First-principles data

compound; symmetry; system; functional; remark; result; observed
LiO2V; R-3m; (11-20)-oriented surface, film thickness 4.1 Å; DFT (PBEsol); -; work function 3.10 eV; -
GeSb2Te4; R3m; -; DFT-LDA; doubtful: the gap is so narrow that the bands may be crossed or inverted; theoretical band gap 0.13 eV; -
B1 OZn; -; (001)-oriented surface, film thickness 6.5 Å; PBEsol+D3; -; electron affinity 3.75 eV; OZn (P63mc): electron affinity = 4.35 eV (approximate)
N4Sn3; P31c; neutral Sn vacancy defect (site 2 of 2), 28 atoms per supercell; DFT (PBEsol); -; "net spin moment of the cell 4 μB; largest spin moment on one atom 0.911 μB"; -
CHfW; P3m1; (11-20)-oriented surface, film thickness 7.7 Å; DFT (PBEsol); -; "mean distance to the nearest neighbour 2.099 Å; distance between the film's outermost nuclei 6.275 Å; shortest distance between two atoms 1.997 Å"; -
Mg4SnGeSi2N8; P1; -; rev-vdW-DF2; doubtful: it includes the strain energy of another functional's geometry; energy of mixing from Mg2GeSiN4 and Mg2SnSiN4 in the P21 structure 5.251 meV/atom; -
Sn2Sc2Te5; Cm; -; DFT (PBE); -; mean electron mass 0.79 electron masses; -
WMoIrCo5; Amm2; -; DFT (PBEsol); -; net moment 0.18 μB per atom; -
Mg3SSe2; P3m1; -; MS2; doubtful: it includes the strain energy of another functional's geometry; energy of formation -1.42 eV per atom; -
Cr2CuS4; I41/amd; neutral Cr vacancy defect, 28-atom supercell, referenced to the pure elements; SevenNet-l3i5 (machine-learned potential); -; defect formation energy 3.76 eV; -
beta-ClCu; -; -; DFT (PBEsol); -; volume 18.7 Å³ per atom; volume = 21.25 Å³/atom (diffraction)
CoScTe; P-43m; -; DFT (PBEsol); -; lattice constant a 6.122 Å; -